First-principles data

When MnInGaTe4 (I-4) (on the lattice of MgInGaTe4) is calculated with HSE, the calculated E_gap is 1.67 eV.

We ran HSE on YNiGe2 (R-3m) and found that its near-Fermi-level density of states (DOS, window half-width ≈ 0.2 eV) is 0.240 states/eV per atom and its average v_F is 7.549 10⁵ m/s.

We ran PET-MAD-S 1.6 (machine-learned potential) on Ag2CuAl (P4mm) (remark: doubtful: it relaxed to a cell whose proportions differ from the given one's by over 8%) and found that its K_0 is 97 GPa.

When AgCa2Br5 (C2/c) is calculated with M06-SX, the calculated smallest valence-to-conduction band gap at the same k-point is 3.829 eV.

We ran vdW-DF3-opt1 on Ti2Mo2Se5Te3 (P3m1) (+3% biaxial strain in the (0001) plane, other dimensions held) and found that its near-Fermi-level density of states (DOS, window half-width ≈ 0.4 eV) is 0.392 states/eV per atom, its strain energy per atom is 17.56 meV/atom and its average of the two in-plane principal stresses (tension taken as positive) is 4.034 GPa.

When YTiN2 (R-3m) (lattice parameters set to YHfN2 values) is calculated with r²SCAN, the ⟨d_NN⟩ is 2.300 Å and the Ti-site bond length averaged over the 6 nearest neighbours is 2.251 Å.

When Ba2SrCu3O6 (C2/m) (+1.6% biaxial strain in the (100) plane) is calculated with PET-OMAD-S (machine-learned potential), the softest optical mode frequency at q = 0 (negative if unstable) is 94.72 cm-1.

When In2Al2N3P (P3m1) is calculated with r²SCAN (remark: without LO-TO splitting), the highest Γ-point phonon frequency is 749 cm-1.

When MgB2GeO6 (R-3) is calculated with HSE06+BSE, the E_B of the lowest-lying direct exciton is 0.939 eV, the lowest bright exciton energy is 5.855 eV and the refractive index at λ = 589 nm from the Bethe–Salpeter equation is 1.881.

When CdSnAs2 (I-42d) is measured, the thermal conductivity is 7.5 W/(m K) (polycrystal, 300 K) and the thermal conductivity is 4 W/(m K) (298 K). When chalcopyrite cadmium tin arsenide (I-42d) is calculated with PET-OMAD-S (machine-learned potential), the mean κ_lat (T = 300 K) is 8.622 W/m·K, the phonon thermal conductivity perpendicular to the c-axis at 300 K is 8.635 W/m·K, the κ_L,c(300 K) is 8.596 W/m·K and the isotropic average of the lattice thermal conductivity tensor at 300 K in the absence of isotopic disorder is 8.792 W/m·K.

When Ag3SbO4 (P-43n) is calculated with AM05, the atomic volume is 15.2 Å³ per atom.

We ran r2SCAN+rVV10 on Sr2IrPtN2 (Pmmm) and found that its near-Fermi-level density of states (DOS, window half-width ≈ 0.2 eV) is 0.279 states/eV per atom.

We ran r2SCAN+D3(BJ) on ytterbium oxychloride (R-3m) (P = 6 GPa) and found that its atomic volume is 16.6 Å³ per atom.

When Si3C (Imm2) ((001) biaxial strain, ε = -3%) is calculated with TPSS, the near-Fermi-level density of states (DOS, window half-width ≈ 0.2 eV) is 0.185 states/eV per atom.

We ran SevenNet-l3i5+D3(BJ) (machine-learned potential) on calcium indate (Cmcm) ((100) plane strained biaxially by +1.5%, remaining dimensions unchanged) and found that its strain energy per atom is 5.780 meV/atom and its average of the two in-plane principal stresses (tension taken as positive) is 4.653 GPa.

We ran r2SCAN+D3(BJ) on TiSn3SSe7 (P3m1) and found that its a is 3.743 Å, its cell length c is 24.58 Å, its ρ_calc is 5.507 g cm⁻³ and its ⟨d_NN⟩ is 2.649 Å.